Calculated properties

HSEsol run on orthorhombic AlScPAs [Pmn21], (100) surface, slab thickness = 8.2 Å (remark: doubtful: the cells may differ in a second way, such as a distortion that only some of them made, so their differences needn't come from the stated change) finished: electron affinity (EA) = 3.70 eV
PBE+D3(BJ) run on trigonal HfSSe [P3m1], two-dimensional structure, 3-layer slab finished: electron affinity (EA) = 5.07 eV
DFT-LDA run on α-HGaO2 [Pnma], (010) surface, slab thickness = 4.5 Å finished: electron affinity (EA) = 5.94 eV
optB88-vdW run on Ge4H, two-dimensional structure finished: electron affinity (EA) = 4.05 eV
DFT (PBEsol) run on CrCoS2Br2, sheet finished: electron affinity (EA) = 5.69 eV
DFT (PBE) run on CsSbF6 [R-3], (11-20) surface, 11.3 Å film finished: electron affinity (EA) = 3.93 eV
PBE+D3(BJ) run on GaSb, film, in (110) orientation,, thickness of about 11 Å, with substitution of the outermost Sb by Bi finished: electron affinity (EA) = 3.79 eV
PBE+D3(BJ) run on rhombohedral GaS [R-3m], two-dimensional structure, 3-layer slab finished: electron affinity (EA) = 4.00 eV
vdW-DF-cx run on trigonal ZrAsBr [P3m1], two-dimensional structure, 2-layer slab (remark: doubtful) finished: electron affinity (EA) = 5.12 eV
DFT-LDA run on B3As2Sb [Imm2], (100) surface, 6.9 Å film finished: electron affinity (EA) = 5.01 eV
DFT (PBE) run on orthorhombic Zn3MgO4 [Amm2], (010) surface, slab thickness = 7.9 Å finished: electron affinity (EA) = 5.76 eV
LDA+U run on sphalerite ZnTe, (110) surface, slab thickness = 6.4 Å finished: electron affinity (EA) = 3.97 eV; vs measured: ZnTe (F-43m): electron affinity 3.53 eV
revTPSS run on BiSnSbS4, neutral sulfur-site vacancy (next to 3 Bi) in a sheet, simulation box of 28 atoms finished: electron affinity (EA) = 4.99 eV
DFT (PBEsol) run on trigonal Al2ScGa3N6 [P31m], (10-10) surface, slab thickness = 4.8 Å finished: electron affinity (EA) = 4.04 eV
PBE0@PBE run on trigonal Zn3S2Se [P3m1], (11-20) surface, slab thickness = 3.9 Å finished: electron affinity (EA) = 2.58 eV
DFT (PBEsol) run on ferroelectric orthorhombic ZrO2, (100) surface, slab thickness = 7.9 Å finished: electron affinity (EA) = 3.77 eV; vs measured: ZrO2 (phase not stated): electron affinity 2.4 eV
PBE+D3(BJ) run on rhombohedral ZrHfN2I2 [R3m], two-dimensional structure, 3-layer slab (remark: doubtful) finished: electron affinity (EA) = 4.18 eV
r2SCAN meta-GGA run on rhombohedral AlGaO3 [R-3], (11-20) surface, slab thickness = 4.9 Å finished: electron affinity (EA) = 4.28 eV
rev-vdW-DF2 run on I-Cu2WS4 [I-42m], sheet, 4 layers finished: electron affinity (EA) = 4.36 eV
AM05 run on wurtzite AlSb [P63mc], (10-10) surface, 11.3 Å film finished: electron affinity (EA) = 3.60 eV; vs measured: AlSb (zincblende, F-43m): electron affinity 3.65 eV
PBE0@PBE run on orthorhombic In2TeS [Pmn21], (110) surface, slab thickness = 7.8 Å finished: electron affinity (EA) = 4.18 eV
DFT-LDA run on alpha-SnSe [Pnma], two-dimensional structure, 1-layer (remark: doubtful: the k-points may have missed a band edge, or a crossing of bands) finished: electron affinity (EA) = 3.68 eV; vs measured: SnSe (orthorhombic (GeS-type, Pnma)): electron affinity 4.03 eV ((100) face, photoemission plus optical absorption)
DFT-LDA run on orthorhombic perovskite MgGeO3, (001) surface, slab thickness = 9.9 Å finished: electron affinity (EA) = 5.17 eV
PBE+D3(BJ) run on ilmenite SnZnO3, (0001) surface, slab thickness = 19.1 Å finished: electron affinity (EA) = 5.52 eV